PBE gives LiTiO2 (space group I4_1/amd, tetragonal) an atomic volume of 9 Å³ per atom.
PBE+U gives KNa3Mn4F12 (space group Pm, monoclinic) an atomic volume of 14 Å³ per atom.
r²SCAN predicts that TaNbN (space group P4/nmm, tetragonal) has an atomic volume of 13 Å³ per atom.
PET-MAD-S 1.6 (machine-learned potential) predicts that La4TeS3O4 (space group Cm, monoclinic) (+0.5% biaxial strain in the (100) plane) has an atomic volume of 21 Å³ per atom.
vdW-DF-C09 gives α-LiAlO2 (space group R-3m, rhombohedral) an atomic volume of 8 Å³ per atom. Experiment gives LiAlO2 (P41212) a volume of 10.43 Å³/atom (345 K, diffraction).
r²SCAN predicts that MoAl3 (space group I4/mmm, tetragonal) has an atomic volume of 15 Å³ per atom. When MoAl3 (Cm) is measured, the volume is 15.11 Å³/atom (diffraction).
GFN1-xTB (tight binding) predicts that Ga5AlAs6 (space group Cm, monoclinic) (+0.8% uniaxial strain along [001]) has an atomic volume of 24 Å³ per atom.
LDA predicts that TaSiC2 (space group P6_3mc, hexagonal) has an atomic volume of 12 Å³ per atom.
CHGNet 0.3.0+D3(BJ) (machine-learned potential) gives C (space group Fd-3m) (+1.5% biaxial strain in the (001) plane) an atomic volume of 6 Å³ per atom. Measurements on unstrained C (Fd-3m) find a volume of 5.67 Å³/atom (303 K, diffraction).
PBE gives Sc2LaAlO6 (space group R3, rhombohedral) an atomic volume of 12 Å³ per atom.
SevenNet-0 (machine-learned potential) predicts that FeB-type TiSi (space group Pnma) (-3.6% uniaxial strain along [010]) has an atomic volume of 15 Å³ per atom.
LDA predicts that TiCo2Al (space group P4/mmm, tetragonal) (-4.5% uniaxial strain along [001]) has an atomic volume of 11 Å³ per atom.
r2SCAN+D4+SOC gives cubic double perovskite MgSr2TeO6 an atomic volume of 12 Å³ per atom.
rigid-ion Morse (force field) predicts that Sr4ZrTi3O12 (space group Pmmm, orthorhombic) (-0.5% biaxial strain in the (010) plane) has an atomic volume of 13 Å³ per atom.
PET-OMat-S+D3(BJ) (machine-learned potential) predicts that Cd4Mn2Se3Te3 (space group Pm) (-2.4% biaxial strain in the (001) plane) has an atomic volume of 29 Å³ per atom.
PBEsol predicts that HgZnTe2 (space group P3m1) has an atomic volume of 31 Å³ per atom.